DFT results

- monoclinic C3Ti2Zr2(001) surface (space group C2/m, No. 12), 10.5 Å thick film: GGA-PBEsol surface energy 2.18 J/m²
- monoclinic LaP2Sb(010) surface (space group Cm, No. 8), 15.9 Å thick film: r²SCAN ionization energy 4.39 eV
- monoclinic Au2Ba3In7 (space group C2/m, No. 12), neutral Ba vacancy (V_{Ba}) (16-fold site), supercell of 36 atoms: GGA-PBEsol mean outward shift of the defect site's first shell of neighbours -0.039 Å, largest shift of a host atom 0.201 Å
- trigonal Cl6IrMgRb(11-20) surface (space group P312, No. 149), 9.4 Å thick film: DFT-LDA electron affinity 5.47 eV
- tetragonal Ir3PtSi4Zr2 (space group P-4m2, No. 115): vdW-DF2 density of states within about 0.4 eV of the Fermi level 0.408 states/eV per atom
- Ag8In3 (space group C2/m), (110) surface, 7.4 Å film: BEEF-vdW (remark: doubtful: it includes the strain energy of another functional's geometry) surface energy 0.66 J/m²
- monoclinic Mo2Si6Ta(110) surface (space group C2/m, No. 12), 8.5 Å thick film: GGA-PBEsol surface energy 2.47 J/m²
- Hg2Zn5S6Se (space group P1): r²SCAN lattice constant a 3.911 Å, lattice constant b 6.832 Å, lattice constant c 11.87 Å
- SrPdZnGa2 (space group I-4m2), neutral Pd vacancy, 25-atom cell, from the pure elements: GGA-PBEsol formation energy 1.43 eV
- rhombohedral AgF2Na (space group R-3m, No. 166): HSE calculated smallest direct gap 5.127 eV
- cubic Mg2Si (space group Fm-3m, No. 225), Ni on the Mg site (Ni_{Mg}), 1-in-16 replacement: GGA-PBEsol (remark: doubtful) net spin moment of the cell 0.288 μB, largest spin moment on one atom 0.097 μB
- hexagonal ILi (space group P63mc, No. 186): MACE-MPA-0+D3(BJ) (machine-learned potential) volume 30.9 Å³ per atom; vs measured: ILi (Fm-3m): volume = 27.00 Å³/atom (diffraction)
- 1T-S2Ta, Na on the Ta site (Na_{Ta}), 11.1% Na doping: r2SCAN+rVV10 lattice constant a 3.443 Å, lattice constant c 5.873 Å, mean distance from the doped site to its 6 nearest neighbours 2.626 Å, change in volume per atom 3.252 %
- orthorhombic MoTaW2 (space group Immm, No. 71), neutral antisite W on the Ta sublattice (W_{Ta}), supercell of 36 atoms: r²SCAN mean outward shift of the defect site's first shell of neighbours -0.019 Å, largest shift of a host atom 0.024 Å
- SnGe3 (space group Cmcm), (001) surface, 8.3 Å film, hydrogen-capped: r2SCAN+SOC surface energy relative to the bulk and H2 molecules 0.349 J/m²
- A15 SiV3 (space group Pm-3n, No. 223), Mo on the Si site (Mo_{Si}), 1-in-8 replacement: r²SCAN lattice constant a 4.696 Å, mean distance from the doped site to its 12 nearest neighbours 2.666 Å, change in volume per atom 0.896 %